Computed values

Crystal	Symmetry	Case	Theory	Remark	Highest Γ-point phonon frequency [cm-1]	measured
Ga7As6N	I-4m2	-	r2SCAN meta-GGA	without LO-TO splitting	421	-
orthorhombic BaSi2	Pnma	-1% [010] uniaxial strain	r2SCAN meta-GGA	without LO-TO splitting	507	BaSi2 (orthorhombic, Pnma): highest zone-centre phonon 486 cm⁻¹ (film, Raman microscopy)
Al2PAsO8	Cmmm	-	SevenNet-l3i5 (machine-learned potential)	without LO-TO splitting	826	-
ordered SnS0.75Te0.25	C2/m	-	DFT (PBEsol)	without LO-TO splitting	196	-
Na2PbGeSe4	Cm	+2.25% biaxial strain in (010), no Poisson relaxation	SevenNet-l3i5 (machine-learned potential)	without LO-TO splitting	256	-
K5H4F	C2/m	-	HSE06 hybrid DFT	without LO-TO splitting	757	-
3R-CuFeO2	-	-	DFT (PBEsol)	doubtful: it relaxed to a cell whose proportions differ from the given one's by over 8%; without LO-TO splitting	680	highest zone-centre phonon 692.3 cm⁻¹ (rhombohedral delafossite, single crystal, Raman spectroscopy)
ordered In0.25Ga0.75As	Pmm2	-	PET-OMAD-S (machine-learned potential)	without LO-TO splitting	255	-
Re-Co-Ga compound Re2CoGa	F-43m	-	r2SCAN meta-GGA	without LO-TO splitting	214	-
SrMg2H6 (strontium magnesium hydride)	P4/mmm	16 GPa	r2SCAN meta-GGA	without LO-TO splitting	2364	-
Ga6Si5 (gallium silicide)	R-3c	at the lattice parameters of Al6Si5	r2SCAN meta-GGA	without LO-TO splitting	416	-
Ca-Mg-Pd compound CaMg2Pd3	P4/mmm	-	r2SCAN meta-GGA	without LO-TO splitting	286	-
Na2NiZnO4 (sodium nickel zinc oxide)	P2/m	-	PET-MAD-S 1.6 (machine-learned potential)	without LO-TO splitting	568	-
CsCd4P2As	P4/mmm	-	SevenNet-0+D3(BJ) (machine-learned potential)	without LO-TO splitting	255	-
InAl4PSb4	R3m	-	DFT (PBEsol)	without LO-TO splitting	412	-
KBe2BO3F2	R32	-	DFT (PBEsol)	without LO-TO splitting	1298	-
Lu2In3Ga3N8	P3m1	on the lattice of Sc2In3Ga3N8	PET-MAD-S 1.6 (machine-learned potential)	without LO-TO splitting	718	-
ordered CdS0.5Se0.5	I41/amd	2 GPa	r2SCAN meta-GGA	without LO-TO splitting	254	-
LaYAgZn	F-43m	-	PBEsol+SOC	without LO-TO splitting	128	-
KRbAg2ZrTe4	P2	-	r2SCAN meta-GGA	without LO-TO splitting	229	-
La-Y-Ga compound LaY2Ga	Pmm2	-	DFT (PBEsol)	without LO-TO splitting	167	-
TaMoVCrC2	P4mm	+2% [110] uniaxial strain	PET-OMat-S (machine-learned potential)	without LO-TO splitting	661	-
BaVPO6	P312	at the lattice parameters of BaVAsO6	DFT (PBEsol)	without LO-TO splitting	736	-
Li2Ga2Se3Te	C2	-	PET-MAD-S 1.6+D3(BJ) (machine-learned potential)	without LO-TO splitting	363	-
MgHg3SSe2Te	Cm	+1.2% biaxial strain in the (100) plane	r2SCAN meta-GGA	without LO-TO splitting	317	-
Au-Mg-Al compound Au6MgAl	Fm-3m	-	PET-OMat-S (machine-learned potential)	without LO-TO splitting	209	-
Rh5Zn	P4/mmm	+1.6% biaxial strain in the (001) plane	r2SCAN meta-GGA	without LO-TO splitting	234	-
Ba2HfS2Se2	I4/mmm	-	rVV10+SOC	without LO-TO splitting	340	-
Sn2O3 (tin oxide)	C2/m	-	r2SCAN+D3(BJ)	without LO-TO splitting	687	-
Sc2Co3Ga	R-3m	-	HSE03	without LO-TO splitting	361	-
InGa6P7 (indium gallium phosphide)	R3m	(0001) biaxial strain, ε = +2%	MACE-MPA-0 (machine-learned potential)	without LO-TO splitting	358	-
double perovskite Sr2AlTaO6	Fm-3m	-	HSE06 hybrid DFT	without LO-TO splitting	879	-